| crystal | space group | system | functional | calculated lowest direct bandgap [eV] | experimental value |
|---|---|---|---|---|---|
| zinc silicon nitride (ZnSiN2) | R3m | with the lattice vectors of ZnGeN2 | HSE06 | 1.552 | - |
| ordered In0.5Ga0.5N | Pmc21 | - | r²SCAN | 0.848 | In0.5Ga0.5N (alloy, wurtzite, P63mc): band gap 1.75 eV (film, 295 K, optical absorption) |
| Ga3Al4P7 | R3m | - | PBEsol | 1.895 | - |
| B3 zinc(II) oxide | - | - | HSE06 | 2.219 | band gap 3.27 eV (zinc blende) |
| CaZn2PBr3 | Pm | - | evGW@r²SCAN | 3.918 | - |
| ordered CaSe0.8Te0.2 | I4/m | -1% isotropic strain within the (001) plane | M06 | 4.173 | - |
| Sn2Ge2Se3Te | Pm | +4.5% uniaxial strain along [010] | HSE06 | 1.001 | - |
| CdMg4S2Se3 | R3m | - | HSE06 | 3.151 | - |